Calculated properties

crystal; symmetry; case; observed; theory; remark; result
Sb3Te4; P6_3/m; at the lattice parameters of Sb3Se4; -; r2SCAN; -; DOS within ~0.4 eV of E_F 0.445 states/eV per atom
Ti2ZrPb3O9; Pm; +1.6% strain applied along the [001] axis; -; r2SCAN; -; average volume per atom 13.5 Å³/atom
tetragonal perovskite MnKF3; I4/mcm; -3% strain applied along the [001] axis; MnKF3 (Pnma): ordered moment 4.8 μB (for Mn, give or take 0.2, at 10 K, by neutron diffraction, on a powder); PBEsol+U; not the ground state; highest spin magnetic moment among all atomic sites 4.660 Bohr magnetons
C2Si3; Imma; external pressure of 4.5 GPa; -; GFN1-xTB (tight binding); doubtful: it relaxed to a cell whose proportions differ from the given one's by over 8%; computed VBM–CBM gap 0.00 eV
Al3In3P5Sb; P3m1; -; -; GFN1-xTB (tight binding); -; average volume per atom 24.2 Å³/atom
Fe5Ir; Amm2; +0.75% shear strain between [100] and [001]; -; r2SCAN; doubtful; highest spin magnetic moment among all atomic sites 2.797 Bohr magnetons
ZnHg5Se5Te; P3; (0001) biaxial strain, ε = +1%; -; HSE06; -; computed VBM–CBM gap 0.15 eV
CuLaF6; R-3m; -; -; BLYP; -; net spin moment 0.00 Bohr magnetons per atom
Ti2W3Ta3; Immm; external pressure of 16 GPa; -; r2SCAN+D3(BJ)-ATM; -; DOS within ~0.2 eV of E_F 0.955 states/eV per atom
C7H6N2; P21; at 0.5 GPa; -; HSE06+D3; -; "longest N bond length in the first coordination shell 1.345 Å; volumetric change -3.795 %"
CsBrCl2; P6_3/mmc; (0001) biaxial strain, ε = +1%; -; r2SCAN; -; average volume per atom 51.3 Å³/atom
NiPt6Fe; P4/mmm; (001) biaxial strain, ε = +4.5%; -; optB88-vdW; -; computed VBM–CBM gap 0.00 eV
HgK2SiTe4; I-42m; -0.75% strain applied along the [001] axis; -; r2SCAN; -; conduction-band effective mass 0.33 m_0
Au7Ge; Fm-3m; -; -; PET-OMAD-S (machine-learned potential); -; "longitudinal acoustic velocity (polycrystalline average) 2.983 km/s; speed of sound (shear waves, polycrystal) 0.626 km/s; elastic Debye temperature θ_D 82.72 K"
Cs2PoI6; Fm-3m; (110) biaxial strain, ε = +4.5%; -; r2SCAN; without LO-TO splitting; highest-frequency Γ mode without LO–TO splitting 137 1/cm
AuNaCaGeS4; C2; (010) biaxial strain, ε = -4.5%; -; HSE06; -; conduction-band effective mass 0.49 m_0
ordered Hf0.5Zr0.5Ni2; F-43m; -; -; PBEsol; -; E_f -0.47 eV/atom
SrPtPb; P213; +1.5% biaxial strain in the (001) plane; -; PBEsol; -; average volume per atom 29.8 Å³/atom
In6AgCuNi4; P2/m; -; -; r2SCAN; -; average Cu-site bond length (10 nearest neighbors) 2.661 Å
InGaP2; P3m1; -3% biaxial strain in the (0001) plane; -; r2SCAN; -; average volume per atom 21.9 Å³/atom
Ti3CrN4; R-3m; -; -; HSE06; -; net spin moment 0.23 Bohr magnetons per atom
ordered ZrSi0.5Ge1.5; C2; -; -; r2SCAN; -; average volume per atom 17.7 Å³/atom
ordered Hg0.4Zn0.6S; R3m; -2% strain applied along the [1-100] axis; -; r2SCAN; -; average volume per atom 21.9 Å³/atom
GaCrCo2O6; R3; (0001) biaxial strain, ε = +0.8%; -; PBEsol; -; "lowest photon energy hν with α ≥ 10 μm⁻¹ 0.686 eV; optical reflectance for 589 nm light 40.38 %; refractive index n (λ = 589 nm) 2.081; absorption index k at 589 nm 2.114; refractive index n (λ = 193 nm) 1.807; absorption index k at 193 nm 1.462"
Ga2AlAg3S6; P31c; -; -; PBEsol; -; conduction-band effective mass 0.33 m_0
WC; Fm-3m; -; WC (α, P-6m2): formation enthalpy -9.67 kcal/mol (298.15 K); PET-MAD-S 1.6 (machine-learned potential); -; E_f 0.27 eV/atom
RhK3O4; I4/mmm; -; -; MACE-MPA-0 (machine-learned potential); -; K_0 35 GPa
Ni9Rh2Cr; P4/mmm; -; -; r2SCAN; -; "calculated density 9.533 g/cm³; average distance from each atom to its closest neighbor 2.520 Å; lattice parameter along the a axis 3.571 Å; cell parameter along the c axis 10.73 Å; average Rh-site bond length (12 nearest neighbors) 2.531 Å"
AlIrY; P-62m; -; -; LDA; -; average volume per atom 18.3 Å³/atom
CdNaTlS2; P2/c; -; -; PBEsol; -; conduction-band effective mass 0.43 m_0
GaFeV2; Ama2; -; -; r2SCAN; -; "lattice parameter along the a axis 4.584 Å; b lattice parameter 6.604 Å; cell parameter along the c axis 6.541 Å; calculated density 7.629 g/cm³; average distance from each atom to its closest neighbor 2.353 Å"
BiInNaH; P6_3mc; -; -; HSE06; -; computed VBM–CBM gap 0.53 eV